[PBEsol] cubic Li4Mg3Hg in Im-3m, #229: density of states within about 0.4 eV of the Fermi level = 0.398 states/eV per atom
[SCAN] monoclinic SnGa4Se7 in Pc, #7, neutral Ga vacancy defect (site 3 of 4), relative to the pure elements, supercell of 24 atoms (remark: doubtful: it includes the strain energy of another functional's geometry): formation energy = 3.02 eV
[PBEsol] monoclinic Pb6S5Se(010) surface in C2/m, #12, film thickness 6.3 Å: mean distance to the nearest neighbour = 2.875 Å, distance between the film's outermost nuclei = 4.054 Å, shortest distance between two atoms = 2.863 Å
[PBEsol] GeS2-II(110) surface, film thickness 9.8 Å: ionization energy = 6.62 eV
[r2SCAN+SOC] MgAu2PbSn2 in R3m: density of states within about 0.4 eV of the Fermi level = 0.384 states/eV per atom
[PBE] monoclinic NaLiY2O4 in P21, #4, neutral Na-on-Y antisite (site 2 of 2), 32-site supercell: net spin moment of the cell = 1.998 μB, largest spin moment on one atom = 0.124 μB
[rev-vdW-DF2] 2H-VTe2, 2D sheet, 4 monolayers: work function = 5.19 eV; vs experiment: VTe2 (P-3m1): work function = 4.7 eV (film, 1 layer, (001) face, 300 K, synchrotron photoemission)
[LDA] CdSe, (10-10) film, about 11 Å thick, with Te for the outermost Se: electron affinity = 4.53 eV
[PBE] Ga3Al2As3P2 in Cm: formation energy = -0.46 eV/atom
[HSEsol] VO2(R), (100) surface plane, film thickness 11.3 Å: largest spin moment on one atom = 1.065 μB
[LDA] MoReSe2S2, sheet: work function = 4.57 eV
[PBE+D3(BJ)] trigonal InGa3Se4 in P3m1, #156, neutral Se vacancy defect (site 2 of 4), relative to the pure elements, supercell of 32 atoms: formation energy = 3.06 eV
[r2SCAN] rhombohedral In2O3 in R3m, #160: calculated widest gap near the Fermi level = 1.115 eV, calculated gap between filled and empty levels = 1.115 eV; vs experiment: In2O3 (cubic, Ia-3): band gap = 2.8 eV
[LAK] cubic KH(110) surface in Fm-3m, #225, film thickness 15.9 Å: ionization energy = 3.66 eV
[PBEsol] rhombohedral InAlO3 in R3c, #161, substitutional Pb impurity at the Al site, 1 in every 8 substituted: lattice constant a = 5.236 Å, lattice constant c = 13.69 Å, mean distance from the doped site to its 6 nearest neighbours = 2.242 Å, change in volume per atom = 6.036 %
[PBE] rhombohedral Ga5As4Sb(11-20) surface in R3m, #160, film thickness 8.3 Å: electron affinity = 3.91 eV
[r2SCAN] MgZn4Se3Te2 in Cm: formation energy = -0.83 eV/atom
[PBEsol] orthorhombic RuNiSi2(100) surface in Pmn21, #31, film thickness 4.5 Å: calculated band gap = 0.00 eV
[rVV10] SnGeF4 in P21 (remark: doubtful): mean electron effective mass = 0.79 m_e
[PBEsol] tetragonal RhNiAs(100) surface in P4/nmm, #129, film thickness 7.1 Å: surface energy = 1.77 J/m2
[optB86b-vdW] cubic VNiSi(110) surface in F-43m, #216, film thickness 9.6 Å (remark: doubtful: it includes the strain energy of another functional's geometry): surface energy = 2.18 J/m2
[PBE] triclinic ScInSiGeO7 in P1, #1: shear modulus (Hill average) = 53.98 GPa, Young's modulus (Hill average) = 143.3 GPa, highest zone-centre vibration of the computed cell = 1031 cm⁻¹, energy of mixing from ScInSi2O7 and ScInGe2O7 in the C2 structure = 5.623 meV/atom
[LDA] trigonal Mo2S3Se in P3m1, #156, neutral S self-interstitial, relative to the pure elements, supercell of 24 atoms (remark: doubtful: it includes the strain energy of another functional's geometry): formation energy = 2.30 eV
[PBE] LaYNb2O8 in C2, neutral Nb vacancy (site 1 of 2), 24-atom cell: mean outward shift of the defect site's first shell of neighbours = 0.382 Å, largest shift of a host atom = 0.596 Å